Simulation summary

As measured, TiO2 (P42/mnm) has a volume of 10.38 Å³/atom (diffraction).
Task: estimate the DFT (r2SCAN) result for titanium dioxide-II.
Answer: mean atomic volume 10.3 Å^3/atom

Task: estimate the DFT (LDA) result for InCo4Sc5 [P4/mmm, #123] (remark: doubtful).
Answer: formation energy from the elements -0.44 eV/atom

Task: estimate the BLYP result for hexagonal ZrO [P-62m] (+1% biaxial strain in the (0001) plane).
Answer: density of states within about 0.2 eV of the Fermi energy 0.077 states/eV per atom, strain energy per atom 2.593 meV/atom and ⟨σ∥⟩ (tension positive) 2.856 GPa

Q: What does LAK give for MgSiCo2 [Fm-3m]?
A: The density of states within about 0.2 eV of the Fermi energy is 0.407 states/eV per atom and the Fermi velocity averaged over the Fermi surface is 2.528 10⁵ m/s.

Q: What does DFT (PBEsol) give for NaKPH [P3m1, #156] (uniaxial strain ∥ [11-20]: -1.5%)?
A: The calculated energy band gap is 1.13 eV.

Task: estimate the DFT (r2SCAN) result for Mn5B3 [I4/mcm].
Answer: C13 117.5 GPa, C33 319.2 GPa, C44 183.8 GPa, largest single-site spin moment (m_max) 2.305 Bohr magnetons, VRH Poisson's ratio 0.165 and longitudinal acoustic velocity (polycrystalline average) 7.721 km s⁻¹

Task: estimate the hybrid DFT (HSE06) result for Ni2La2O5 [C2/c, #15].
Answer: calculated energy band gap 2.40 eV

Q: What does DFT (r2SCAN) give for Al2Ga4PSb5 [P3m1, #156]?
A: The formation energy from the elements is -0.25 eV/atom.

Q: What does DFT (PBEsol) give for Pb2CaTe3 [Immm, #71] (+1% [010] uniaxial strain, lateral dimensions fixed)?
A: The hole eff. mass (directional harmonic avg.) is 0.150 m₀, the strain energy per atom is 1.050 meV/atom and the longitudinal stress in uniaxial tension (+) or compression (−) is 1.089 GPa.

Task: estimate the DFT (r2SCAN) result for AlCo3MoV3 [P-6m2, #187].
Answer: mean atomic volume 12.5 Å^3/atom

Task: estimate the HISS result for Cu3Ti2 [I4/mmm, #139] (+1% biaxial strain parallel to (001), zero out-of-plane strain) (remark: doubtful: the k-mesh, or the interpolation on it, may be too coarse).
Answer: net magnetization 0.40 μB per atom

Task: estimate the optPBE-vdW result for AlKMg2Te4 [I-42m, #121].
Answer: mean atomic volume 35.1 Å^3/atom

Task: estimate the DFT (PBEsol) result for full-Heusler Fe2TiSi (at the lattice parameters of TiFe2Ge).
Answer: largest single-site spin moment (m_max) 0.000 Bohr magnetons, VRH Poisson's ratio 0.227, longitudinal acoustic velocity (polycrystalline average) 7.657 km s⁻¹, transverse wave speed cT in a polycrystalline solid 4.552 km s⁻¹ and elastic Debye temperature θD 660.0 K

Task: estimate the DFT (PBEsol) result for Ta2Mg2O7 [Fd-3m, #227].
Answer: electron effective mass 0.46 m₀

Q: What does hybrid DFT (HSE06) give for In3Ga4P4As3 [R3m] (-3% biaxial strain in the (0001) plane)?
A: The lattice parameter a is 3.949 Å, the volumetric mass density is 5.053 g/cm^3 and the mean nearest-neighbour (NN) spacing is 2.428 Å.

Task: estimate the MACE-MPA-0 (machine-learned potential) result for Pb3S2Br2 [C2/m, #12].
Answer: bulk modulus K 14 GPa